Calculated properties

formula & symmetry & case & experiment & method & remark & result \\
\hline
BN & F-43m & +3.6% uniaxial strain along [001], other dimensions held & unstrained BN (zincblende, F-43m): band gap 6.4 eV (300 K) & PBEsol+D3 & - & theoretical band gap 4.01 eV \\
dimagnesium silicate & I-42d, no. 122 & - & Mg2SiO4 (forsterite, orthorhombic, Pnma): static permittivity 6.2 & PBEsol & - & ε_s 9.5 \\
TlScLi2S2Se2 & P1, no. 1 & - & - & PBEsol & - & conduction-band effective mass 0.65 mₑ \\
Ti4C2AsSe & P-6m2, no. 187 & - & - & HSE06 & doubtful: it includes the strain energy of another functional's geometry & E_f -1.14 eV per atom \\
Nb7Cu & P4/mmm & - & - & r2SCAN & doubtful: the average over energy may be far from the value at the Fermi level itself, and can even change the other way & density of states N(E) averaged over approximately E_F ± 0.2 eV 0.967 states/eV per atom \\
AlCuRu2 & Fm-3m, no. 225 & - & - & HSE06 & - & density of states N(E) averaged over approximately E_F ± 0.2 eV 0.986 states/eV per atom; ⟨v_F⟩ 4.047 10⁵ m/s; modulus of rigidity (Hill average) 98.33 GPa; Hill-averaged Young's modulus 257.7 GPa; polycrystalline Poisson's ratio ν (Hill average) 0.310; aggregate compressional wave velocity V_P 6.159 km/s \\
PbTiZn2O6 & R3, no. 146 & - & - & HSE06+BSE & - & refractive index at 589 nm including excitonic effects 2.481 \\
Ga4Au4Sc2YLa & C2/m, no. 12 & - & - & PET-MAD-S 1.6 (machine-learned potential) & - & polycrystalline transverse sound velocity 2.048 km/s; θ_D from the mean sound velocity 249.9 K \\
CsTaF6 & Fm-3m & - & - & HSE06 & - & theoretical band gap 8.72 eV \\
Ni4W & I4/m, no. 87 & - & - & vdW-DF-C09 & - & density of states N(E) averaged over approximately E_F ± 0.2 eV 0.921 states/eV per atom \\
AuScS2 & R3m, no. 160 & - & - & r2SCAN & - & conduction-band effective mass 0.44 mₑ \\
V10ZrHf & C2/m, no. 12 & - & - & r2SCAN & - & theoretical band gap 0.00 eV \\
β-zirconium(IV) molybdate & - & -2.4% [010] uniaxial strain & unstrained ZrMo2O8 (C2/c): volume 13.00 Å³/atom (diffraction) & PET-OMat-S (machine-learned potential) & - & V/N 13.4 Å^3/atom \\
Cs2HfF6 & P-3m1 & - & - & HSE06 & doubtful: it includes the strain energy of another functional's geometry & E_f -3.58 eV per atom \\
Ti2NbSiC4 & P3m1, no. 156 & - & - & HSE06 & - & K_0 195 GPa \\
SrBaSi & F-43m, no. 216 & - & - & LDA & - & E_f -0.32 eV per atom \\